Calculated properties

1T-hafnium diselenide (P-3m1) by PET-OMAD-S+D3(BJ) (machine-learned potential) → orientation-averaged phonon thermal conductivity at 300 K 6.282 W/(m·K), phonon thermal conductivity κ_ph in the plane normal to c at 300 K 8.154 W/(m·K), κ_L along the c axis at 300 K 2.541 W/(m·K), Tr(κ_L)/3 at 300 K with zero isotopic mass variance 6.370 W/(m·K)
15R-zinc sulphide, +1.5% isotropic strain within the (0001) plane by DFT (PBEsol) (remark: doubtful: a label or description may not fit the structure that was computed) → orientation-averaged phonon thermal conductivity at 300 K 31.36 W/(m·K), phonon thermal conductivity κ_ph in the plane normal to c at 300 K 32.35 W/(m·K), κ_L along the c axis at 300 K 29.36 W/(m·K), Tr(κ_L)/3 at 300 K with zero isotopic mass variance 34.72 W/(m·K) [expt.: unstrained ZnS (wurtzite, P63mc): thermal conductivity = 27 W/(m K) (in the basal plane); unstrained ZnS (zincblende, F-43m): thermal conductivity = 0.26 W/(cm K) (300 K)]
TlBiS2 (thallium bismuth sulfide) (R-3m), under an applied pressure of 0.5 GPa by PET-OMat-S (machine-learned potential) (remark: doubtful) → orientation-averaged phonon thermal conductivity at 300 K 0.984 W/(m·K), phonon thermal conductivity κ_ph in the plane normal to c at 300 K 1.093 W/(m·K), κ_L along the c axis at 300 K 0.766 W/(m·K), Tr(κ_L)/3 at 300 K with zero isotopic mass variance 0.985 W/(m·K) [expt.: TlBiS2 (R-3m) at ambient pressure: thermal conductivity = 0.875 W/(m K) (300 K)]
MgZnO2 (P4/mmm), under uniaxial strain of -1.5% in the [110] direction by DFT (r2SCAN) → orientation-averaged phonon thermal conductivity at 300 K 20.67 W/(m·K), phonon thermal conductivity κ_ph in the plane normal to c at 300 K 21.74 W/(m·K), κ_L along the c axis at 300 K 18.52 W/(m·K), Tr(κ_L)/3 at 300 K with zero isotopic mass variance 21.26 W/(m·K)